ZrNb2Al2 [P4/mbm] was studied in r²SCAN, where its theoretical E_gap equals 0.00 eV.
Within HSEsol, Hf4CN2 [I-4m2] is found to have a theoretical E_gap of 0.00 eV.
Within BLYP, Pt2CuAl [P4mm] is found to have a theoretical E_gap of 0.00 eV.
InGa5Bi6 [P3m1] was studied in rev-vdW-DF2, where its theoretical E_gap equals 0.00 eV.
Within LDA, ordered Mg0.25Zn0.75S [P3m1] is found to have a theoretical E_gap of 2.14 eV. When Mg0.25Zn0.75S (alloy, P63mc) is measured, the band gap is 3.95 eV (film, 300 K, optical transmission).
Within HSE06, La10PN [P2/m] is found to have a theoretical E_gap of 0.00 eV.
MgIn2GeN4 [Pm] was studied in HSE06, where its theoretical E_gap equals 1.41 eV.
Within r2SCAN+rVV10, BaCu2 [Fd-3m] (constrained to the BaPd2 lattice) is found to have a theoretical E_gap of 0.00 eV.
MgAuZn2 [I4/mmm] was studied in optB86b-vdW, where its theoretical E_gap equals 0.00 eV.
NaIrSe2 [R3m] was studied in evGW0@r2SCAN, where its theoretical E_gap equals 1.34 eV.
Within rMS-RPBEl, TiSe [P63/mmc] is found to have a theoretical E_gap of 0.00 eV.
Within DD-r2SCANH, Cs2ZnO2 [I4/mmm] is found to have a theoretical E_gap of 4.87 eV.
CaO2 [C2/c] (-4.5% biaxial strain in the (001) plane, other dimensions held) was studied in HSE06, where its theoretical E_gap equals 5.33 eV.
CsZnP [P6_3/mmc] was studied in HSE06, where its theoretical E_gap equals 1.19 eV.
Li2Na2STe [P4mm] was studied in HSE06, where its theoretical E_gap equals 1.97 eV.
SrMgZnGa2 [I-4m2] (-0.75% isotropic strain within the (110) plane) was studied in mBEEF, where its theoretical E_gap equals 0.00 eV.
Within PBEsol+U, Cs2MoOBr5 [I4mm] (-1.5% isotropic strain within the (001) plane) is found to have a theoretical E_gap of 2.27 eV.
RhCu2 [P-3m1] was studied in vdW-DF-C09, where its theoretical E_gap equals 0.00 eV.
MnSnF6 [P-1] was studied in HISS, where its theoretical E_gap equals 5.34 eV.
Within HSE06, NaTlSeTe [I2_12_12_1] is found to have a theoretical E_gap of 1.43 eV.
Ba2Ni2In [R-3m] (at 4 GPa) was studied in HSEsol, where its theoretical E_gap equals 0.00 eV.
Within HSE06, hafnium digermanide (HfGe2) [Cmcm] (+1.5% isotropic strain within the (001) plane) is found to have a theoretical E_gap of 0.00 eV. Measurements on unstrained HfGe2 (Cmcm) find a band gap of 0 eV (a metal, no gap).
AgSnGaF6 [P312] (-1% isotropic strain within the (11-20) plane) was studied in GLLB-SC, where its theoretical E_gap equals 4.79 eV.
Within HSE06, ZnAlNO [Pca2_1] is found to have a theoretical E_gap of 3.68 eV.